First-principles data

formula; symmetry; theory; remark; result; experimental value
cubic barium stannate; -; rev-vdW-DF2; -; "isotropic modulus of rigidity 95.2 GPa; isotropic modulus of elasticity E 234 GPa; isotropic transverse contraction ratio 0.229; elastic constant C11 272 GPa; elastic constant C12 80.1 GPa; elastic constant C13 80.1 GPa"; shear modulus 99.9 GPa (ceramic, 298 K, 95% dense), Young's modulus 244 GPa (ceramic, 298 K, 95% dense), Poisson's ratio 0.22 (ceramic, 298 K, 95% dense, derived from measured E and G)
cubic Pd₃Pb intermetallic; Pm3̄m; optB86b-vdW; -; V/N 17 Å^3/atom; volume 16.16 Å³/atom (diffraction)
cubic perovskite potassium tantalate; -; revPBE; of the electrons alone, at long wavelengths; "optical refractive index 2.33; optical birefringence 0.000"; refractive index 2.24 (cubic perovskite, single crystal, paraelectric phase)
tetragonal manganese distannide; I4/mcm; PBE+D3; -; V/N 19 Å^3/atom; volume 19.94 Å³/atom (157 K, diffraction)